| Formula | Space group | Method | Result | measured |
|---|---|---|---|---|
| AgSbTe2 | P4/mmm | SevenNet-l3i5 (machine-learned potential) | V/N 28.8 Å^3/atom | volume = 27.91 Å³/atom (293 K, diffraction) |
| In5AsSb4 | R3m, No. 160 | DFT (PBE) | formation energy -0.13 eV/atom | - |